DFT results

Crystal	Symmetry	Case	Method	Remark	Result	experiment
CaScTe$_{2}$	P6$_{3}$/mmc	-	r²SCAN+rVV10	the magnetic order is undecided	largest atomic moment 0.45 μB; magnetisation 0.08 T; size of the spin polarisation at Fermi level 29 %; lead of parallel spins over the best other order 0.0 meV per magnetic atom	-
In$_{2}$SiTe$_{5}$	P4$_{2}$/m	-	r²SCAN+rVV10	-	density 5.23 g/cm³; energy above competing phases 52 meV/atom; cohesive energy 3.10 eV/atom	-
BiPo$_{2}$O$_{5}$F	P3m1	(11$\bar{2}$0) slab	r2SCAN meta-GGA	-	ionization energy 5.52 eV	-
Ti$_{5}$Si$_{4}$	Pnma	-	r2SCAN meta-GGA	-	shear modulus 101 GPa; Young's modulus 248 GPa	Ti5Si4 (P41212): Young's modulus 241 GPa (polycrystal, nanoindentation at 50 mN)
LiHg$_{2}$InS$_{4}$	I$\bar{4}$	-	HSE06 hybrid DFT	-	calculated least direct gap 1.88 eV	-
Bi$_{2}$AlO$_{5}$	P$\bar{1}$	-	r²SCAN+rVV10	-	density 8.34 g/cm³; energy above competing phases 56 meV/atom; cohesive energy 4.76 eV/atom	-
KSrMnRuO$_{6}$	F$\bar{4}$3m	-	r2SCAN meta-GGA	-	shear modulus 98 GPa; Young's modulus 243 GPa	-
β-NaFeO2-type CdGeN$_{2}$	-	-	HSE06, with r²SCAN's spin-orbit correction	-	calculated band gap in the cell 2.31 eV	-
WOI$_{2}$	C2/m	-	r²SCAN+rVV10	-	formation energy -0.87 eV per atom	-
Ba$_{8}$Ta$_{9}$O$_{27}$	P4/mmm	(001) slab	r2SCAN meta-GGA	-	surface energy 1.21 J/m²	-
TiV$_{2}$O$_{6}$	P2$_{1}$/m	-	r2SCAN meta-GGA	-	formation energy -2.80 eV per atom	-
AlGe$_{5}$Bi$_{2}$	R$\bar{3}$m	-	r²SCAN+rVV10	-	density 6.31 g/cm³; energy above competing phases 120 meV/atom; cohesive energy 3.52 eV/atom; states at Fermi level 0.23 per eV per atom	-
K2Cu4Co2S5	I4/mmm	-	DFT (PBEsol)	the magnetic order is undecided	magnetic moment 0.11 μB per atom	-
MnScTiS4	Imma	(110) surface	r2SCAN meta-GGA	-	surface energy 0.62 J/m²	-
Li$_{16}$Cu$_{8}$V$_{7}$O$_{28}$(PO$_{4}$)	P1	-	r²SCAN+U	-	shear modulus 32 GPa; Young's modulus 84 GPa	-
ThC	P$\bar{3}$m1	-	PBEsol, harmonic	-	lowest optical phonon at Γ (negative if imaginary) by PBEsol 49 cm⁻¹; highest phonon at Γ without the LO shift by PBEsol 494 cm⁻¹; lowest phonon among the waves that double the cell (negative if imaginary) by PBEsol 23 cm⁻¹; most imaginary phonon (negative, or 0 if there is none) by PBEsol 0 cm⁻¹; top of the phonon spectrum by PBEsol 505 cm⁻¹; mean phonon frequency by PBEsol 213 cm⁻¹	-
SrGeRuO$_{5}$	C2/c	-	r2SCAN meta-GGA	not an altermagnet	spin polarisation of a current along its best direction 0.00 %; largest altermagnetic splitting 0.00 eV; mean altermagnetic splitting 0.000 eV	-
CdSn$_{2}$	R$\bar{3}$m	-	r²SCAN+rVV10	-	formation energy 0.24 eV per atom	-
TiW$_{3}$Mn$_{4}$	P$\bar{4}$m2	-	r2SCAN meta-GGA	-	volume 14.7 Å³ per atom	-
NiFeNbO$_{4}$F$_{2}$	Pm	-	r²SCAN+U	-	magnetic moment 0.00 μB per atom	-
φ-Mn$_{3}$Al$_{10}$	-	-	r2SCAN meta-GGA	-	magnetic moment 0.00 μB per atom	-
ordered In$_{0.5}$Ga$_{0.5}$N	Pna2$_{1}$	light: sun, lifetime: 1, gap: HSE06, bands: semilocal	a photovoltaic cell's simulation (drift-diffusion, with HSE06's gap and AMSET on r²SCAN's bands)	-	cell efficiency in sunlight 18.3 %; open-circuit voltage in sunlight 1.07 V; short-circuit current per watt in sunlight 206 mA/W; fill factor in sunlight 83 %	-
Ag$_{6}$Au$_{2}$Te$_{3}$S	Imm2	-	r²SCAN+rVV10	-	formation energy -0.04 eV per atom	-
Cd$_{6}$BeCoCr$_{16}$S$_{32}$	R3m	-	r2SCAN meta-GGA	-	bulk modulus 91 GPa	-